Calculated properties

Pb2SnZnS4 in Pm by r²SCANh => calculated lowest direct bandgap 2.550 eV
C10H18Br2N4Te2Sn in P-1, no. 2 by DD-r²SCANH => calculated lowest direct bandgap 4.617 eV
ZrGeSi2O8 in Pm, no. 6 by GW (G₀W₀@r²SCAN) => calculated lowest direct bandgap 3.645 eV
BaTiO3 in Amm2, +5.4% shear strain between [001] and [010] by DFT-HSE06 => calculated lowest direct bandgap 4.067 eV, total energy per atom referenced to zero strain 1.703 meV/atom, σ_shear 0.779 GPa [expt.: unstrained BaTiO3 (P4mm): smallest direct gap = 3.05 eV (298 K, optical absorption)]
OsO4 in I-42m, at 1 GPa by MVS => calculated lowest direct bandgap 3.896 eV
Li3SeH in Pm-3m, no. 221, +1% biaxial (111) strain at constant perpendicular cell length by DD-RSH-CAM => calculated lowest direct bandgap 5.496 eV
C4H6N2S2Sn in Pmmn, at 4 GPa by rVV10 => calculated lowest direct bandgap 3.377 eV
Cu3PSSe3 in Cm, no. 8 by MN15 (remark: doubtful) => calculated lowest direct bandgap 3.555 eV
SrMg4O5 in C2/m, no. 12, +4.5% biaxial (001) strain at constant perpendicular cell length by SCAN+rVV10 => calculated lowest direct bandgap 3.521 eV
stannite Cu2CdSnS4 in I-42m, no. 121, -0.5% axial strain in the [110] direction by DFT-HSE06 => calculated lowest direct bandgap 1.252 eV, total energy per atom referenced to zero strain 0.151 meV/atom, longitudinal stress in uniaxial tension (+) or compression (−) -0.385 GPa [expt.: unstrained Cu2CdSnS4 (tetragonal, I-42m): band gap = 1.39 eV]
ScCuSe2 in R-3m, no. 166 by HSE03 => calculated lowest direct bandgap 2.501 eV, direction-averaged hole mass mh (harmonic mean) 0.387 m_0
MgBi2O6 in P42/mnm, +3% uniaxial strain along [110] by DFT-HSE06 => calculated lowest direct bandgap 0.983 eV [expt.: unstrained MgBi2O6 (P42/mnm): band gap = 1.8 eV (powder, optical band gap)]